Simulation summary

| crystal | space group | system | functional | remark | result | measured |
|---|---|---|---|---|---|---|
| tetragonal PbCaTi2O6 | P4/mmm | - | r2SCAN meta-GGA | - | formation enthalpy -2.99 eV per atom | - |
| Co2AgAu | P-6m2 | +2.25% uniaxial strain along [1-100] | EAM (force field) | - | strain-induced change in total energy 2.860 meV atom⁻¹; tension-positive uniaxial stress 2.848 GPa | - |
| gamma-MoC | P-6m2 | - | DFT (PBEsol) | without LO-TO splitting | highest-frequency Γ mode without LO–TO splitting 609 cm⁻¹ | - |
| tetragonal La2ScAlO6 | P4/mmm | - | HSE06 hybrid DFT | - | calculated smallest direct gap 4.360 eV | - |
| δ-TiH2 | - | - | DFT-LDA | - | atomic volume 6.8 Å³/atom | volume = 7.25 Å³/atom (diffraction) |
| ZrIr4Ga | F-43m | - | DFT-LDA | - | ρ 16.33 g/cc; average distance from each atom to its closest neighbor 2.696 Å; lattice constant a 7.232 Å; mean distance between the gallium site and the 16 closest atoms 3.031 Å | - |
| monoclinic ZnC2Se2 | Pc | - | PET-MAD-S 1.6 (machine-learned potential) | - | atomic volume 15.7 Å³/atom | - |
| NiSe | - | sheet, +2% biaxial strain in its plane | DFT (PBE) | - | vacuum work function 4.59 eV | - |
| trigonal S | P3_121 | - | DFT (PBE) | - | modulus of rigidity (Hill average) 3.70 GPa; VRH Young's modulus 9.26 GPa; C11 1.70 GPa; C12 0.60 GPa; C13 1.02 GPa | S (Fddd): Young's modulus = 19.5 GPa; S (orthorhombic, Fddd): shear modulus = 5.3 GPa (single crystal, 298 K, isotropic average) |
| tetragonal Ge3Si | P-4m2 | (100) biaxial strain, ε = -2% | GFN1-xTB (tight binding) | - | strain-induced change in total energy 8.203 meV atom⁻¹; mean in-plane normal stress in the tension-positive convention -2.689 GPa | - |
| LiCl | P63mc | -1.6% biaxial strain in the (0001) plane | DFT (PBEsol) | - | atomic volume 19.8 Å³/atom | unstrained LiCl (Fm-3m): volume = 17.00 Å³/atom (diffraction) |
| RuCo2NiSi8 | Cm | +2% uniaxial strain along [001] | DFT (PBEsol) | - | atomic volume 13.3 Å³/atom | - |
| 2H delafossite CuInO2 | - | -3% equibiaxial strain in (0001), other strain components zero | DFT (PBEsol) | - | strain-induced change in total energy 22.81 meV atom⁻¹; mean in-plane normal stress in the tension-positive convention -8.839 GPa | - |
| V3S4Se2 | P-3m1 | - | DFT-LDA | - | density of states at the Fermi energy 0.863 states/eV per atom; spin polarisation of the electronic states near the Fermi level 9.00 %; highest spin magnetic moment among all atomic sites 0.377 μB | - |
| rhombohedral Pt4VNb3O13 | R3m | - | PBE+U | - | formation enthalpy -1.76 eV per atom | - |
| cubic spinel ZnIn2O4 | - | - | DFT (PBE) | - | calculated VBM–CBM gap 1.31 eV | - |